- B2 barium oxide: AFQMC atomic volume 18.1 Å^3/atom
- cubic Ta5W3 (Im-3m, cubic): HSE atomic volume 17.1 Å^3/atom
- Ga3AlBN5 (R3m): PET-OMat-S (machine-learned potential) atomic volume 10.4 Å^3/atom
- hexagonal La2AuHgSi2 (P-6m2, hexagonal): SevenNet-0 (machine-learned potential) atomic volume 24.5 Å^3/atom
- cubic CsNa2As (Fm-3m, cubic): DFT-LDA atomic volume 26.8 Å^3/atom
- cubic CrIr2Ge (Fm-3m, cubic): r²SCAN atomic volume 14.0 Å^3/atom
- triclinic C15H15N3O2 (P-1, triclinic), at a pressure of 1 GPa: SevenNet-0+D3(BJ) (machine-learned potential) atomic volume 8.4 Å^3/atom; vs experiment: C15H15N3O2 (P-1) at ambient pressure: volume = 9.46 Å³/atom (120 K, diffraction)
- orthorhombic Ir3Co4 (Immm, orthorhombic), at a pressure of 9 GPa: SevenNet-0 (machine-learned potential) atomic volume 12.1 Å^3/atom